| Crystal | Space group | Case | Method | Volume per atom [Å3/atom] | measured |
|---|---|---|---|---|---|
| cubic TiLaO3 | - | - | PBEsol | 11.9 | volume = 12.05 Å³/atom (diffraction) |
| SnGe3Se3Te | #6 | - | rev-vdW-DF2 | 25.9 | - |
| KScTe4 | #125 | - | LDA+U | 29.7 | - |
| Sr2NiPt3Si4 | #115 | - | WC | 17.8 | - |
| CaIrO3-type Ga2O3 | #63 | - | r2SCAN | 9.3 | Ga2O3 (C2/m): volume = 10.44 Å³/atom (273 K, diffraction) |
| ZrTi2WC4 | #12 | - | r2SCAN | 10.8 | - |
| DyAgSe2 | R-3m | - | MACE-MPA-0 (machine-learned potential) | 24.7 | - |
| NbPt3S3Se5 | #156 | +0.75% uniaxial strain along [0001] | r2SCAN+D3(BJ) | 20.8 | - |
| ScPd5As | P4/mmm | - | SCAN+rVV10 | 15.7 | - |
| Ti3Pt4 | #139 | - | r2SCAN | 15.9 | - |
| Ca3Ni8Cd | R3m | at 5 GPa | SOGGA | 13.6 | - |
| PtPdZnGa | #99 | - | LDA | 13.7 | - |